Calculated properties

According to DFT-r2SCAN, the (107) surface of Hf2Au (I4/mmm) has a surface energy of 1.93 J/m².
At the DFT-r2SCAN level, the (212) surface of OsGa3 (P42/mnm) (remark: may be polar) shows a surface energy of 1.60 J/m².
According to DFT-r2SCAN, La$_{3}$RhSe$_{2}$ (#12) has a density of 6.58 g/cm³, an energy above competing phases of 38 meV/atom, a cohesive energy of 5.45 eV/atom and a states at Fermi level of 0.64 per eV per atom.
According to DFT-HSE06, pyrochlore Y$_{2}$Pt$_{2}$O$_{7}$ has a computed band gap of 3.15 eV.
At the DFT-HSE06 level, Ba$_{3}$Sr$_{4}$O$_{7}$ (#166) (temperature: 300) shows a lattice thermal conductivity in its best direction at 300 K by the Boltzmann equation in HSE06 of 3.51 W/(m K), a mean lattice thermal conductivity with one isotope of each element at 300 K by the Boltzmann equation in HSE06 of 3.40 W/(m K), a share of the heat-carrying phonons' scattering that is by four-phonon collisions at 300 K by the Boltzmann equation in HSE06 of 16.7 %, a free path beyond which half of the heat is carried at 300 K by the Boltzmann equation in HSE06 of 12.0 nm, a lattice thermal conductivity along a at 300 K by the Boltzmann equation in HSE06 of 3.51 W/(m K) and a lattice thermal conductivity along b at 300 K by the Boltzmann equation in HSE06 of 3.51 W/(m K).
At the r2SCAN with the gap of HSE06, with independent particles level, La$_{5}$AlSi$_{2}$O$_{13}$ (#6) shows a highest principal long-wave refractive index of 1.86 and an energy of the single oscillator that stands for its dispersion of 11.2 eV.
At the r2SCANh level, La$_{4}$Ga$_{6}$O$_{15}$ (#46) shows a volume of 13.5 Å³ per atom. In experiments on it, the volume is 13.54 Å³/atom (293 K, diffraction).
According to strained cells' stresses (r2SCAN), LaGaSe$_{2}$ (#6) has a longitudinal modulus, as AMSET was given it of 113 GPa.